1. Ti2TaAl5 (Pmm2): HSE06 volume per atom 15.9 Å³ per atom
2. 4H-zinc monosulfide, under biaxial strain of +1.2% in the (0001) plane: LDA volume per atom 19.3 Å³ per atom [experiment: unstrained ZnS (4-layer polytype, P63mc): volume 19.81 Å³/atom (diffraction)]
3. Ga6ZnSiN8 (P-42m, no. 111): r2SCAN+D3(BJ)-ATM volume per atom 11.1 Å³ per atom
4. magnesium metastannate (MgSnO3) (P21/m, no. 11), -2.4% axial strain in the [010] direction: PET-OMat-S (machine-learned potential) volume per atom 13.4 Å³ per atom
5. Cs2NaLiZn2Se4 (C222): LC-ωPBE volume per atom 26.5 Å³ per atom
6. Ni2La2Ca4SrBa (I4/mmm, no. 139): r2SCAN volume per atom 36.8 Å³ per atom
7. In6TeS5 (Cm): r2SCAN+D3(BJ) volume per atom 28.4 Å³ per atom
8. Sn2PbMgTe4 (P2/m, no. 10): PET-OMAD-S (machine-learned potential) volume per atom 30.5 Å³ per atom
9. Al4Pt3Co (R3, no. 146): r2SCAN-L volume per atom 14.1 Å³ per atom
10. HfAu4 (I4/m): LDA volume per atom 17.0 Å³ per atom
11. Ta2TiBaO8 (P-3m1, no. 164): r2SCAN+rVV10 volume per atom 16.7 Å³ per atom
12. InAgSe2 (P2/m): PET-OMat-S (machine-learned potential) volume per atom 25.9 Å³ per atom [experiment: InAgSe2 (I-42d): volume 27.27 Å³/atom (diffraction)]
13. Al3CdN (Pm-3m, no. 221): MACE-MPA-0 (machine-learned potential) volume per atom 13.1 Å³ per atom
14. CuYS2 (P-421m, no. 113): HSE06 volume per atom 20.6 Å³ per atom [experiment: CuYS2 (Pnma): volume 21.06 Å³/atom (diffraction)]
15. SnHgCu2Te3Se (Cm, no. 8): MACE-MPA-0 (machine-learned potential) volume per atom 29.8 Å³ per atom
16. Li4NF (R-3m, no. 166): HSE06 volume per atom 9.9 Å³ per atom
17. 3R beta-CuCNS (R3m), +2% uniaxial strain along [11-20]: r2SCAN+D4 volume per atom 16.8 Å³ per atom [experiment: unstrained CuCNS (Pbca): volume 16.53 Å³/atom (diffraction)]
18. magnesium polonide (MgPo) (F-43m, no. 216): HSE06 volume per atom 36.8 Å³ per atom
19. ordered Hf0.5Zr0.5Co2 (F-43m, no. 216): LDA volume per atom 12.6 Å³ per atom
20. CsAg2Cl3 (Immm): WC volume per atom 27.2 Å³ per atom
21. YMnCoGe2 (F222): PBEsol volume per atom 15.8 Å³ per atom
22. Y3AsTe2 (P-3m1, no. 164), under biaxial strain of +1.5% in the (0001) plane: LDA volume per atom 26.4 Å³ per atom
23. In4P2AsSb (P3m1, no. 156), pressurized to 1 GPa: GFN1-xTB (tight binding) volume per atom 28.2 Å³ per atom
24. InFeF6 (R-3, no. 148): r2SCAN+rVV10 (remark: not the ground state) volume per atom 12.9 Å³ per atom